DFT results

[DFT-PBEsol] PtTiSi [F-43m, No. 216]: volume per atom = 16.6 Å^3/atom
[MACE-MPA-0 (machine-learned potential)] AlGaAsP [Pmc21, No. 26]: volume per atom = 22.2 Å^3/atom
[rev-vdW-DF2] PtTiSe2Te2 [Cm, No. 8]: volume per atom = 23.8 Å^3/atom
[DFT-PBE] MnZr6Te2 [P-62m, No. 189]: volume per atom = 21.4 Å^3/atom
[DFT-PBEsol] beta-Ge3N4 [P63/m, No. 176]: volume per atom = 12.4 Å^3/atom
[DFT-PBE] GaZnMgCuS4 [I-4, No. 82]: volume per atom = 20.5 Å^3/atom
[DFT-r2SCAN] BaAgAs [P63/mmc]: volume per atom = 27.8 Å^3/atom [measured: volume = 27.32 Å³/atom (diffraction)]
[DFT-PBE] HfNb5N6 [C2/m]: volume per atom = 11.0 Å^3/atom